First-principles data

## AgSbS (C2/m)
PET-OMat-S (machine-learned potential) results
bulk modulus K: 22 GPa

## Mg5S4Te (I-4m2), -2% biaxial strain in the (001) plane
PBEsol results
calculated electronic band gap: 1.41 eV

## HfRuIrAl (F$\bar{4}$3m)
PBEsol+DMFT results
maximum long-time d-shell magnetic moment in the paramagnetic phase: 0.017 μB
maximum equal-time d-shell moment: 1.405 μB

## Al2AsSb (R3m)
SG4 results
electron effective mass m*: 0.10 m₀

## Rb$_2$LiIrBr$_6$ (P$\bar{3}$m1), (11$\bar{2}$0) plane strained biaxially by +1.2%
r2SCAN results
ε(0): 7.6

## Cd4BiTeSBr (I-4m2)
r²SCAN+SOC results
V/N: 26.3 A^3/atom

## GaAl2As3 (C2221)
PBEsol results
formation energy from the elements: -0.39 eV per atom

## CaMoO$_4$ (P2/c)
r²SCAN+D3(BJ)-ATM results
formation energy from the elements: -2.73 eV per atom
measured: CaMoO4 (I41/a): formation enthalpy = -1546 kJ/mol (298 K, Kubaschewski's thermochemical tables)

## CoRhPt$_4$Al$_6$ (I4/mmm)
r2SCAN results
mean density of states in a window of roughly ±0.4 eV centred on E$_F$: 0.351 states/eV per atom

## TaZrCGe (P$\bar{6}$m2)
PBEsol results
bulk resistivity at room temperature: 41.2 μΩ·cm

## CdMg$_3$S$_3$Se (R3m)
PET-OMat-S (machine-learned potential) results
formation energy from the elements: -1.18 eV per atom

## Cr$_3$Ge (Pm$\bar{3}$n), ε$_{biax}$ = -3% in the (001) plane, all other strains zero
HSE06 results
mean density of states in a window of roughly ±0.2 eV centred on E$_F$: 0.512 states/eV per atom
strain-induced change in total energy: 47.05 meV per atom
direction-averaged in-plane stress σ$_{ip}$ (positive for tension): -23.42 GPa